Simulation summary

Task: estimate the vdW-DF-C09 result for PtSr₂O₂S₂ (Imm2) (remark: doubtful).
Answer: density of states within about 0.2 eV of the Fermi level 0.130 states/eV per atom

Task: estimate the DFT-PBE result for Al₅PAs₂Sb₂ (Cm) (-1.2% axial strain in the [001] direction).
Answer: electron effective mass 0.37 electron masses

Q: What does rev-vdW-DF2 give for ReWSTe₃ (P3m1)?
A: The density is 9.262 g/cm³, the mean distance to the nearest neighbour is 2.621 Å, the lattice constant a is 3.484 Å, the lattice constant c is 13.39 Å and the mean distance from the Re site to its 6 nearest neighbours is 2.564 Å.

Task: estimate the DFT-PBE result for GaAlNAs (Pmm2).
Answer: volume 17 Å³ per atom

Task: estimate the AM05 result for SrBaRu2O6 (Fm-3m) (at 4 GPa) (remark: doubtful).
Answer: volume 12 Å³ per atom

Q: What does DFT-PBEsol give for ordered Sn₀.₂Si₀.₈C (R3m) (-2.4% axial strain in the [1-100] direction)?
A: The energy relative to the unstrained cell is 8.170 meV/atom and the uniaxial stress, positive in tension is -9.512 GPa.

Task: estimate the revPBE result for hexagonal WO3 (P6/mmm).
Answer: volume 16 Å³ per atom
Measurements on it find a volume of 14.99 Å³/atom (diffraction).

Task: estimate the DFT-PBEsol result for SiC₃ (P-4m2).
Answer: formation energy 0.4 eV per atom

Q: What does DFT-HSE06 give for gadolinium oxyselenide (P-3m1) (+0.75% axial strain in the [0001] direction)?
A: The magnetic moment is 2.8 μB per atom.

Q: What does DFT-PBE give for Y₃Si₆N₁₁ (P4bm) (+2% [001] uniaxial strain, lateral dimensions fixed)?
A: The electron effective mass is 0.94 electron masses.

Q: What does DFT (LDA) give for PbSnS2 (R-3m) (+1% biaxial strain in the (11-20) plane)?
A: The energy relative to the unstrained cell is 1.781 meV/atom and the mean in-plane stress, positive in tension is 1.185 GPa.

Task: estimate the DFT-PBEsol result for ThTiB4 (Cmmm).
Answer: volume 11 Å³ per atom